Within GGA-PBEsol, CeZn₅ (P6/mmm) (+1.2% biaxial strain parallel to (112̄0)) is found to have a volume of 16.9 Å³ per atom. In experiments on unstrained CeZn5 (P6/mmm), the volume is 18.21 Å³/atom (diffraction).

MoReS₄ (Pm) (under uniaxial strain of -0.5% in the [100] direction) was studied in PBE+D3(BJ), where its volume equals 17.0 Å³ per atom.

Within r²SCAN, CaHfSb₂S₂ (P4mm) is found to have a volume of 23.2 Å³ per atom.

InAlO₃ (P6₃/mmc) (at 9 gigapascals) was studied in PBEsol+D3(BJ), where its volume equals 10.5 Å³ per atom.

beta-Mn2V2O7 (C2/m) (+1% biaxial strain in the (100) plane) was studied in PET-OMat-S (machine-learned potential), where its volume equals 13.4 Å³ per atom. When unstrained Mn2V2O7 (C2/m) is measured, the volume is 12.85 Å³/atom (diffraction).

HfNi₂Si₂ (I4/mmm) (under uniaxial strain of +2% in the [001] direction) was studied in GGA-PBEsol, where its volume equals 13.3 Å³ per atom.

α-trisilicon tetranitride (P31c) (under uniaxial strain of -1% in the [112̄0] direction) was studied in PET-OMAD-S (machine-learned potential), where its volume equals 10.5 Å³ per atom. In the lab, unstrained Si3N4 (P31c) shows a volume of 10.49 Å³/atom (diffraction).

Within GGA-PBEsol, Na₂LiBi₃S₆ (P2/m) is found to have a volume of 22.3 Å³ per atom.